Calculated properties

monoclinic C4H3N3 (space group Pc), +3% [001] uniaxial strain by rVV10 -> computed band-gap energy 4.10 eV
Cd5OTe4 (space group I-4m2), -1.2% uniaxial strain along [001] by GW (G0W0@r2SCAN) -> computed band-gap energy 1.32 eV
tetragonal CrTa2 (space group I4/mmm), +1% [110] uniaxial strain by HSE06 -> computed band-gap energy 0.00 eV
triclinic C10H10Cl2CdN6O2 (space group P-1) by GW (G0W0@PBE) -> computed band-gap energy 5.21 eV
orthorhombic Fe5Pt6Co (space group Cmmm), under 5 GPa pressure by PBEsol -> computed band-gap energy 0.00 eV
chalcopyrite GaAgSe2 (space group I-42d), shear strain of +2.25% between the [110] and [001] directions by r2SCAN -> computed band-gap energy 0.81 eV; vs observed: unstrained GaAgSe2 (I-42d): band gap 1.8 eV
BaAg2SiSe2Te2 (space group Fmm2) by HSE06 -> computed band-gap energy 1.29 eV
AuCd-type PtMo, under biaxial strain of +1.5% in the (001) plane by HSE06 -> computed band-gap energy 0.00 eV
monoclinic CoNa2F2Cl2 (space group C2/m), uudd state by PBEsol (remark: doubtful: the gap is so narrow that the bands may be crossed or inverted) -> computed band-gap energy 0.14 eV
monoclinic AuAgK2O2 (space group C2/m) by HSE06 -> computed band-gap energy 2.81 eV
orthorhombic GeSiCSn (space group I212121), +2% [010] uniaxial strain by HSE06 -> computed band-gap energy 1.01 eV
monoclinic Sr5B3O9F (space group Cm) by PBEsol -> computed band-gap energy 3.81 eV
trigonal Cu2DyLaSi2 (space group P-3m1) by r2SCAN -> computed band-gap energy 0.00 eV
monoclinic Ti3HfO8 (space group C2/m) by HSE06 -> computed band-gap energy 3.46 eV
orthorhombic Cu4Ag3Pt (space group Pmm2), biaxially strained by +1.5% in the (100) plane, cell otherwise fixed by PBEsol -> computed band-gap energy 0.00 eV
orthorhombic CoCu2Se3 (space group Pmmn) by HSE06 -> computed band-gap energy 0.00 eV
orthorhombic Ti7HfN8O4 (space group Imm2) by DD-PBE0 -> computed band-gap energy 1.63 eV
tetragonal MoSrO4 (space group I41/amd) by r2SCAN -> computed band-gap energy 4.32 eV
tetragonal GaCu2AuS4 (space group I-42m), under biaxial strain of +1% in the (001) plane by r2SCAN -> computed band-gap energy 0.00 eV
orthorhombic ZnCu2SiSe4 (space group Pmn21), under biaxial strain of +1% in the (010) plane by r2SCANh -> computed band-gap energy 1.54 eV; vs observed: unstrained ZnCu2SiSe4 (wurtz-stannite, Pmn21): band gap 2.2 eV (indirect, E parallel to c, extrapolated to 0 K)
orthorhombic CN (space group Pnnm), under 8 GPa pressure by HSE12s (remark: doubtful: the k-points may have missed a band edge, or a crossing of bands) -> computed band-gap energy 5.77 eV
triclinic C26H10N4 (space group P-1), under 6 GPa pressure by LDA (remark: doubtful: the cell isn't fully relaxed) -> computed band-gap energy 0.25 eV
monoclinic Mn2Cl2BrI (space group Cm), uud state by LDA -> computed band-gap energy 0.76 eV
cubic IrNb3 (space group Pm-3n) by WC -> computed band-gap energy 0.00 eV; vs observed: band gap 0 eV (a metal, no gap)